Q: What does SCAN+rVV10 give for cubic Ti₆PdCd (space group Pm3̄)?
A: The cell volume per atom is 16.5 A^3/atom.

As measured, InN (P63mc) has a volume of 15.39 Å³/atom (diffraction).
Q: What does LDA give for rock-salt InN?
A: The cell volume per atom is 12.4 A^3/atom.

Q: What does PBEsol give for monoclinic HgN₂ (space group C2/m) (remark: doubtful: two programs disagree under PBEsol)?
A: The cell volume per atom is 25.6 A^3/atom.

Experiment gives AgNCO (R-3) a volume of 16.27 Å³/atom (diffraction).
Task: estimate the vdW-DF3-opt1 result for trigonal silver fulminate (AgNCO) (space group R3̄).
Answer: cell volume per atom 16.0 A^3/atom

Task: estimate the HSE06 result for monoclinic In₃AlAsSb₃ (space group Cm).
Answer: cell volume per atom 31.8 A^3/atom

Q: What does PBEsol give for monoclinic CsKBi₂O₄ (space group C2)?
A: The cell volume per atom is 21.9 A^3/atom.

Q: What does PET-OMat-S+D3(BJ) (machine-learned potential) give for hexagonal AsTeBr (space group P6₃mc)?
A: The cell volume per atom is 28.2 A^3/atom.

In experiments on SiC (P3m1), the volume is 10.34 Å³/atom (diffraction).
Task: estimate the Tersoff (force field) result for 15R-SiC.
Answer: cell volume per atom 10.4 A^3/atom